First-principles data

K5AgO2Se (space group P4/mmm, No. 123), in the K5AgO2Po lattice / HSE06 / computed smallest direct gap: 2.656 eV / hole mass (harmonic mean over directions): 2.043 m_e / shear modulus (Hill average): 10.13 GPa / Young's modulus (Hill average): 25.51 GPa / elastic constant C11: 32.62 GPa / elastic constant C12: 5.42 GPa
Rb2SrCdSb2 (space group P-4m2, No. 115) / HSE06 / computed smallest direct gap: 1.149 eV / hole mass (harmonic mean over directions): 0.708 m_e
KRb5Ag2Br4 (space group C2/m) / HSE06 / computed smallest direct gap: 2.310 eV / shear modulus (Hill average): 5.47 GPa / Young's modulus (Hill average): 13.88 GPa / Poisson's ratio (Hill average): 0.269 / longitudinal speed of sound in a polycrystal: 2.348 km/s / transverse speed of sound in a polycrystal: 1.321 km/s
Cd5ZnSTe5 (space group Pmm2, No. 25) / M05 / computed smallest direct gap: 2.389 eV / median energy of the optical transitions: 6.194 eV
phenacite-type zinc orthogermanate, uniaxial strain ε = -1% along [0001] / HSE06 / computed smallest direct gap: 4.051 eV / energy relative to the unstrained cell: 0.750 meV/atom / uniaxial stress, positive in tension: -1.770 GPa [experiment: unstrained Zn2GeO4 (R-3): band gap 4.4 eV (powder, diffuse reflectance)]
SrLa2SnO6 (space group R3) / DD-PBE0 / computed smallest direct gap: 6.002 eV
In3Ga2P2As3 (space group Imm2), -2.4% biaxial strain in the (010) plane / HLE17 / computed smallest direct gap: 0.453 eV
C2H4O2SSe (space group Pc) / LDA / computed smallest direct gap: 3.170 eV
C10H10Cl4N2Pt (space group C2/m) / rev-vdW-DF2 / computed smallest direct gap: 0.715 eV
SrTlO6I (space group P312), -1% uniaxial strain along [1-100] / DD-r2SCANH / computed smallest direct gap: 4.635 eV
tetragonal potassium metaniobate, -2% (110) biaxial strain / HSE06 / computed smallest direct gap: 3.755 eV / energy relative to the unstrained cell: 8.443 meV/atom / mean in-plane stress, positive in tension: -5.136 GPa
C31H19N3 (space group Cc, No. 9), under 1.5 GPa / RS-DDH / computed smallest direct gap: 3.901 eV
KLaSn2O6 (space group I-42m, No. 121), -1% (001) biaxial strain / optB88-vdW / computed smallest direct gap: 1.662 eV
MgPd4O8 (space group R-3m), +2.4% shear strain between [11-20] and [1-100] / HSE03+SOC (remark: doubtful) / computed smallest direct gap: 0.911 eV
enstatite (magnesium metasilicate), shear strain of +1.5% between the [010] and [001] directions / DSH / computed smallest direct gap: 8.795 eV [experiment: unstrained MgSiO3 (enstatite, Pbca): band gap 8.8 eV (300 K, normal-incidence specular reflectance)]
SnZn3S2Se2 (space group Cmm2, No. 35) / SOGGA11-X / computed smallest direct gap: 3.925 eV